| Formula | Space group | System | Functional | Remark | Result | lab value |
|---|---|---|---|---|---|---|
| tetragonal Y3Ag2In | P4/mmm | - | HSE06 | - | cell volume per atom 25 Å^3/atom | - |
| Tl3VSe3S | R3m | - | vdW-DF2 | - | formation energy from the elements -0.7 eV/atom | - |
| trigonal CdZn2Te3 | P31m | - | HSE06 | - | calculated lowest direct bandgap 1.857 eV | - |
| WCrO4 | Immm | - | MGGAC | doubtful: the cell's symmetry or starting geometry may have kept it from a lower structure | density of states within about 0.4 eV of the Fermi energy 0.194 states/eV per atom | - |
| rhombohedral magnesium metasilicate (MgSiO3) | R3c | at a pressure of 4.5 GPa | r2SCAN | without LO-TO splitting | highest-frequency Γ mode without LO–TO splitting 880 cm⁻¹ | MgSiO3 (R-3) at ambient pressure: highest zone-centre phonon 802 cm⁻¹ (powder, 293 K, Raman spectroscopy) |
| trigonal AlSiCN | P3m1 | - | PET-OMat-S (machine-learned potential) | - | cell volume per atom 11 Å^3/atom | - |
| rhombohedral PdSnF6 | R-3m | - | MS0 | - | reciprocal of the direction-averaged inverse hole effective mass 1.926 m_e | - |
| delafossite YCuO2 | R-3m | - | r2SCAN | - | lattice constant a 3.533 Å; unit cell dimension c 17.00 Å; density ρ 5.001 g/cm^3; mean distance to the closest neighbouring atom 1.927 Å; smallest first-neighbour distance of yttrium 2.283 Å; longest center-to-vertex distance in the Y coordination polyhedron 2.283 Å | a = 3.533, c = 17.136 Å (delafossite) |
| rhombohedral Hg4Mg3Se2Te5 | R3m | - | PBEsol | - | lowest optical phonon frequency at Γ (imaginary shown as negative) 13.21 cm⁻¹ | - |
| orthorhombic ScAlTa2O8 | Imm2 | - | PBEsol | - | direction-averaged n(0) 2.250 | - |
| orthorhombic ZrAuAg2 | Pmm2 | - | HSE06 | - | calculated band gap 0.0 eV | - |
| LiZn2ScO4 | I-42m | - | rigid-ion Morse (force field) | - | lowest optical phonon frequency at Γ (imaginary shown as negative) 175.6 cm⁻¹ | - |
| orthorhombic SrCaCdAsSb | Cmc2_1 | uniaxially strained by +2% along [100], zero transverse strain | MACE-MPA-0 (machine-learned potential) | - | strain energy per atom 2.844 meV atom⁻¹; σ_uniaxial (tensile > 0) 1.502 GPa | - |
| trigonal In2Ga2As3Sb | P3m1 | at a pressure of 0.5 GPa | GFN1-xTB (tight binding) | - | cell volume per atom 26 Å^3/atom | - |
| tetragonal LaIrSiN | P4/nmm | - | PBEsol | - | room-temperature resistivity 36 uOhm cm | - |
| tetragonal HfTaNbRu3 | P4mm | - | HSE06 | - | density of states within about 0.2 eV of the Fermi energy 0.729 states/eV per atom | - |
| monoclinic Be3ZnSe3Te | Pm | - | r2SCAN | without LO-TO splitting | highest-frequency Γ mode without LO–TO splitting 509 cm⁻¹ | - |
| ZrIrP | P-62m | - | r2SCAN | - | density of states within about 0.2 eV of the Fermi energy 0.661 states/eV per atom | - |
| trigonal K2Sn2PSb | P3m1 | - | PBEsol | - | formation energy from the elements -0.3 eV/atom | - |
| cubic TiIrP | F-43m | - | r2SCAN | - | lowest optical phonon frequency at Γ (imaginary shown as negative) 255.1 cm⁻¹; isotropic average of the lattice thermal conductivity tensor at 300 K 22.80 W/(m·K); mean κ_lat of the monoisotopic crystal at T = 300 K 23.39 W/(m·K) | - |
| monoclinic InGa2AlAs4 | Cm | lattice parameters set to InGa2AlP4 values | PBEsol | - | calculated band gap 1.0 eV | - |
| hexagonal BeCuP | P6_3mc | - | PBEsol | - | bulk modulus B 88 GPa | - |
| orthorhombic Ca2RhCuGa | Imm2 | at a pressure of 2 GPa | LDA (VWN) | - | density of states within about 0.2 eV of the Fermi energy 0.506 states/eV per atom | - |
| tetragonal CeSnO4 | P4/mmm | -3% (001) biaxial strain | rev-vdW-DF2 | - | strain energy per atom 29.14 meV atom⁻¹; mean in-plane normal stress in the tension-positive convention -12.73 GPa | - |
| ZrNi2Ag3 | P6/mmm | - | HSE03 | - | lowest optical phonon frequency at Γ (imaginary shown as negative) -74.89 cm⁻¹ | - |
| half-Heusler TaRuSb | - | - | RPA@r2SCAN | - | formation energy from the elements -0.4 eV/atom | - |
| hexagonal VTaCB | P-6m2 | - | PBEsol | - | cell volume per atom 12 Å^3/atom | - |
| monoclinic In3Se2S2 | C2/m | - | PET-OMat-S (machine-learned potential) | - | cell volume per atom 25 Å^3/atom | - |
| In2Ga2AlAs5 | Imm2 | on the lattice of In2Ga2AlSb5 | PBEsol | - | lowest optical phonon frequency at Γ (imaginary shown as negative) 50.64 cm⁻¹ | - |
| triclinic MnAl2S2Se2 | P1 | - | SevenNet-l3i5 (machine-learned potential) | - | formation energy from the elements -0.9 eV/atom | - |
| orthorhombic Zr4Mo4Al3Ga | Amm2 | -2.4% (001) biaxial strain | PET-OMat-S (machine-learned potential) | - | lowest optical phonon frequency at Γ (imaginary shown as negative) 45.96 cm⁻¹ | - |
| triclinic BaBr3 | P-1 | - | r2SCAN | - | cell volume per atom 41 Å^3/atom | - |